First-principles data

[RPBE] ScInN2 in Pmmn, no. 59: cell volume per atom = 13 A^3/atom
[GFN1-xTB (tight binding)] Si2GeN4 in P21/m, -1% uniaxial strain along [010]: lowest zone-centre optic mode frequency (negative when imaginary) = 111.7 1/cm
[PBE] RuCo2NiSi8 in R3m, no. 160, -1% [1-100] uniaxial strain: DOS near E_F (about ±0.4 eV) = 0.327 states/eV per atom, strain energy = 0.560 meV per atom, uniaxial stress (+ tensile, − compressive) = -1.321 GPa
[PBEsol] K2GeAs2 in Ibam, no. 72, +2% (001) biaxial strain: cell length a = 7.082 Å, b = 13.54 Å, c = 6.518 Å, volumetric mass density = 3.196 g/cm^3, nearest-neighbor distance averaged over all atoms = 2.856 Å, shortest K nearest-neighbour distance = 3.439 Å [lab value: K2GeAs2 (Ibam): a = 7.028, b = 13.292, c = 6.548 Å (diffraction, on the paper's own axes)]
[revPBE+D3] SiO2 in Ima2, +1.5% biaxial strain in the (001) plane (remark: doubtful: it relaxed to a cell whose proportions differ from the given one's by over 8%): theoretical energy gap = 6.2 eV [lab value: unstrained SiO2 (phase not stated): band gap 9.0 eV (indirect)]
[PBE] hexagonal CdS, under +6.75% shear between [11-20] and [0001] (remark: without LO-TO splitting): maximum zone-center phonon frequency (no LO-TO splitting) = 280 1/cm [lab value: CdS (F-43m): highest zone-centre phonon 246 cm⁻¹ (film, 4.1 nm, 100 K, in situ resonant Raman)]
[PBE+D3(BJ)] HfSSe in P2/m, no. 10: shortest S nearest-neighbour distance = 2.544 Å, maximum distance from S to its first-shell neighbors = 2.549 Å
[SevenNet-l3i5 (machine-learned potential)] KLaZr2O6 in Pmm2: lowest zone-centre optic mode frequency (negative when imaginary) = 44.44 1/cm
[PET-OMat-S (machine-learned potential)] TaVRh2 in P4/mmm, no. 123 (remark: without LO-TO splitting): maximum zone-center phonon frequency (no LO-TO splitting) = 255 1/cm
[PBE] VNbC2 in R-3m, no. 166: cell length a = 3.076 Å, c = 14.88 Å, volumetric mass density = 6.858 g/cm^3, nearest-neighbor distance averaged over all atoms = 2.146 Å
[PBEsol] InGa3P4 in P-4m2, no. 115: enthalpy of formation = -0.3 eV per atom
[PBE] Bi7Sb in R3m, -1% uniaxial strain along [0001]: average transverse strain = 0.214 %
[LDA] CoI2 in P-3m1, no. 164: elastic stiffness constant C11 = 108.8 GPa, elastic stiffness constant C12 = 40.11 GPa, elastic stiffness constant C13 = 25.01 GPa, elastic stiffness constant C33 = 45.71 GPa, elastic stiffness constant C44 = 16.61 GPa, isotropic Poisson ratio (VRH) = 0.279
[optB88-vdW] InGa3P3Sb in Pmm2, -1.2% uniaxial strain along [100]: cell volume per atom = 25 A^3/atom
[PBE] CaNbAsO6 in P312, no. 149: elastic stiffness constant C33 = 113.1 GPa, elastic stiffness constant C44 = 37.91 GPa, isotropic Poisson ratio (VRH) = 0.302, isotropic aggregate V_P = 6.218 km s⁻¹, v_t (polycrystal) = 3.311 km s⁻¹, Debye temperature (elastic) = 469.4 K
[MACE-MPA-0 (machine-learned potential)] CTiO4 in Cmmm, no. 65: cell volume per atom = 9 A^3/atom
[AM05] Ti3AlC in Pm-3m: DOS near E_F (about ±0.2 eV) = 0.598 states/eV per atom
[GW (G0W0 from PBE)] tausonite (SrTiO3): theoretical minimum vertical band gap = 3.678 eV [lab value: smallest direct gap 3.77 eV (cubic perovskite, single crystal, 300 K, spectroscopic ellipsometry)]
[HSE06] PbTiO3 in Pm-3m, on the lattice of PbHfO3: theoretical energy gap = 2.8 eV
[PBEsol] ScInAlGaN4 in Imma, no. 74, +1.6% biaxial strain parallel to (010), zero out-of-plane strain: CBM effective mass = 0.20 mₑ
[LDA] WMoTe4 in Pmma: theoretical energy gap = 0.8 eV
[r2SCAN+rVV10] SnGeSTe in R3m, no. 160, under +3.38% shear between [1-100] and [0001]: CBM effective mass = 0.17 mₑ
[PET-OMat-S (machine-learned potential)] CsCl-type SiRu: cell volume per atom = 13 A^3/atom
[rev-vdW-DF2] Ti2Sn3S5Se5 in P3m1, no. 156 (remark: doubtful: the gap is so narrow that the bands may be crossed or inverted): theoretical energy gap = 0.1 eV
[PBEsol] InGa2As3 in P3m1, no. 156, +0.8% (10-10) biaxial strain: strain energy = 1.058 meV per atom, ⟨σ_∥⟩ (tension positive) = 0.967 GPa
[PBE] wurtzite GaN in P6_3mc, no. 186, +1.2% (11-20) biaxial strain: strain perpendicular to the (11-20) plane = -0.659 %
[SevenNet-l3i5 (machine-learned potential)] TiRu3Al6 in Amm2, no. 38, under 5 GPa: cell volume per atom = 14 A^3/atom
[SevenNet-l3i5+D3(BJ) (machine-learned potential)] Mo4S6SeTe in Pm, at 4 GPa: cell volume per atom = 17 A^3/atom
[PBEsol] Zn2SiO4 in Fd-3m: enthalpy of formation = -2.0 eV per atom [lab value: Zn2SiO4 (willemite, R-3): formation enthalpy -1636.5 kJ/mol (298 K)]
[PBE] Pb4SnSe5 in I4/mmm, no. 139, -1% (001) biaxial strain: strain perpendicular to the (001) plane = 0.205 %
[GFN1-xTB (tight binding)] Ge9C in Imm2: lowest zone-centre optic mode frequency (negative when imaginary) = -99.29 1/cm
[vdW-DF-C09] baddeleyite TiO2: enthalpy of formation = -3.4 eV per atom [lab value: TiO2 (phase not stated): formation enthalpy -939.7 kJ/mol (298.15 K)]